Calculated properties

Compound & Symmetry & System & Functional & Remark & Result & experiment \\
\hline
PbSnSeS & - & two-dimensional crystal & HSE06@PBE & doubtful & electron affinity χ 2.55 eV & - \\
W2MoTe4Se2 & - & two-dimensional crystal & revTPSS & - & orientationally averaged effective hole mass (harmonic average) 0.529 m_e & - \\
manganese monoboride & - & (001)-oriented film, ca. 8 Å thick, outermost manganese exchanged for cobalt & revPBE & - & net magnetic moment μ 0.76 μB per atom & - \\
α-tin selenide & Pnma & two-dimensional crystal, number of layers: 1 & LDA & - & theoretical minimum vertical band gap 0.948 eV & bulk SnSe (orthorhombic (GeS-type, Pnma)): smallest direct gap 1.07 eV (single crystal, 20 K, photoreflectance) \\
rhombohedral BiSbTe3 & R3m & two-dimensional crystal, 2-layer slab & PBE+D3 & - & theoretical minimum vertical band gap 0.493 eV & - \\
monoclinic TaWS4 & Cm & two-dimensional crystal, 2-layer slab & PBE+D3(BJ) & - & average DOS within approximately ±0.2 eV of the Fermi level 0.414 states/eV per atom & - \\
orthorhombic Ti2ZnSi & Pmmm & - & PBEsol & - & volume per atom 14.4 Å3/atom & - \\
vacancy-ordered double perovskite Cs2PbCl6 & Fm-3m & (110) surface, 11.5 Å film & HSE06@PBE & - & theoretical bandgap 2.55 eV & - \\
trigonal ordered Ga0.5Al2.5N2As & P3m1 & - & PBE & - & average DOS within approximately ±0.4 eV of the Fermi level 0.121 states/eV per atom & - \\
Janus SnSSe & P3m1 & sheet, 3 layers & LDA & doubtful & electron affinity χ 6.01 eV & - \\
iron tetraboride & - & (010)-oriented film, ca. 8 Å thick, outermost boron exchanged for gallium & PBEsol & - & average DOS within approximately ±0.2 eV of the Fermi level 0.257 states/eV per atom; spin polarization P close to the Fermi level -10.70 %; largest atomic spin magnetic moment 0.727 μB & - \\
cubic ordered LuSe0.25S0.75 & Pm-3m & - & r²SCAN & - & volume per atom 20.0 Å3/atom & - \\
WMoO6 & Pmn21 & sheet, 1 layer & r2SCAN+rVV10 & doubtful & ionisation energy 8.55 eV & - \\
monoclinic Cd5HgS3TeSe2 & Pm & - & mBJ & - & orientationally averaged effective hole mass (harmonic average) 0.440 m_e & - \\
MgMnZn2Cl8 & - & two-dimensional crystal & LDA & - & net magnetic moment μ 0.42 μB per atom & - \\
chalcopyrite CuInS2 & I-42d & (110) surface, 7.9 Å film & PBEsol & - & electron affinity χ 4.35 eV & CuInS2 (chalcopyrite, I-42d): electron affinity 4.04 eV \\